{"compound": "C₃Ge₃Si₅Ta", "space_group": "Cm", "method": "r²SCAN", "volume per atom [Å³/atom]": 15.1}
{"compound": "pyrite-type ruthenium disulphide", "system": "+1.5% biaxial strain in the (001) plane", "method": "PET-OMat-S (machine-learned potential)", "volume per atom [Å³/atom]": 15.4, "measured": "unstrained RuS2 (Pa-3): volume = 14.72 Å³/atom (diffraction)"}
{"compound": "ordered KCl₀.₂Br₀.₈", "space_group": "I4/mmm", "method": "PBEsol+D3", "volume per atom [Å³/atom]": 34.2}
{"compound": "RbCrTa2O7", "space_group": "Pmc21", "method": "PBE+U", "volume per atom [Å³/atom]": 14.1}
{"compound": "AlLaN₄Sc₂", "space_group": "I-4m2", "method": "r²SCAN", "volume per atom [Å³/atom]": 12.8}
{"compound": "Mo3ZrNb2N6", "space_group": "P3m1", "method": "PET-OMat-S (machine-learned potential)", "volume per atom [Å³/atom]": 10.9}
{"compound": "CdCoO₄V", "space_group": "Pmmn", "method": "PBE+U", "volume per atom [Å³/atom]": 12.3}
{"compound": "platinum silicide", "space_group": "F-43m", "method": "GGA-PBE", "volume per atom [Å³/atom]": 20.0, "measured": "PtSi (Pnma): volume = 14.95 Å³/atom (diffraction)"}
{"compound": "chalcopyrite MgSiAs2", "space_group": "I-42d", "method": "GGA-PBE", "volume per atom [Å³/atom]": 24.1}
{"compound": "Bi2Te3", "space_group": "R-3m", "method": "rev-vdW-DF2", "volume per atom [Å³/atom]": 36.0, "measured": "volume = 33.87 Å³/atom (diffraction)"}
{"compound": "WC-type niobium mononitride", "method": "LDA", "volume per atom [Å³/atom]": 10.5, "measured": "volume = 10.44 Å³/atom (diffraction)"}
{"compound": "ordered SnS₁.₅Te₀.₂₅Se₀.₂₅", "space_group": "Pm", "method": "PBE+D3(BJ)", "volume per atom [Å³/atom]": 24.2}
{"compound": "GaAl2BN4", "space_group": "Pm", "method": "GGA-PBEsol", "volume per atom [Å³/atom]": 9.5}
{"compound": "ordered Si₀.₅Ge₀.₅", "space_group": "Pmma", "system": "+0.5% biaxial strain in the (001) plane", "method": "PET-OMat-S (machine-learned potential)", "volume per atom [Å³/atom]": 22.1}
{"compound": "Ca₂IN", "space_group": "R-3m", "system": "-1% uniaxial strain along [11-20]", "method": "GGA-PBEsol", "volume per atom [Å³/atom]": 21.9}
{"compound": "K2Zn3N2Te", "space_group": "P6/mmm", "system": "at 0.5 GPa", "method": "LDA", "volume per atom [Å³/atom]": 23.4}